We ran DFT (PBEsol) on La2Cu3AlSn4 (P-4m2) and found that its formation enthalpy is -0.48 eV atom⁻¹.

When Zn3Mg2SSe4 (R3m, no. 160) is calculated with DFT (r2SCAN), the formation enthalpy is -1.12 eV atom⁻¹.

We ran DFT (PBEsol) on Ni2Mn (Immm, no. 71) (remark: not the ground state) and found that its formation enthalpy is 0.00 eV atom⁻¹.

We ran r2SCAN-L on RhTa (P2_1/m, no. 11) (remark: doubtful: it includes the strain energy of another functional's geometry) and found that its formation enthalpy is -0.43 eV atom⁻¹.

When MnP2 (P6/mmm, no. 191) is calculated with PET-OMat-S (machine-learned potential) (remark: not the ground state), the formation enthalpy is 0.32 eV atom⁻¹.

When GaInIr2Fe2Hf2 (P-4m2, no. 115) is calculated with DFT (r2SCAN), the formation enthalpy is -0.48 eV atom⁻¹.

When CrZn2O4 (C2/c, no. 15) is calculated with hybrid DFT (HSE06), the formation enthalpy is -1.59 eV atom⁻¹.

When InCo2Y2 (Immm, no. 71) is calculated with PET-OMat-S (machine-learned potential), the formation enthalpy is -0.32 eV atom⁻¹.

When In2Ga2S3Te (Pm) is calculated with PBEsol+D3 (remark: doubtful: it includes the strain energy of another functional's geometry), the formation enthalpy is -0.51 eV atom⁻¹.

When SnClI3 (P63mc) is calculated with DFT (LDA) (remark: doubtful: it includes the strain energy of another functional's geometry), the formation enthalpy is -0.74 eV atom⁻¹.

When AlB2-type MgB2 (P6/mmm, no. 191) is calculated with DFT (r2SCAN), the formation enthalpy is -0.19 eV atom⁻¹. In experiments on it, the formation enthalpy is -55.66 kJ/mol (calorimetry).

We ran hybrid DFT (HSE06) on Ga2TiTa5C2 (Amm2, no. 38) and found that its formation enthalpy is -0.66 eV atom⁻¹.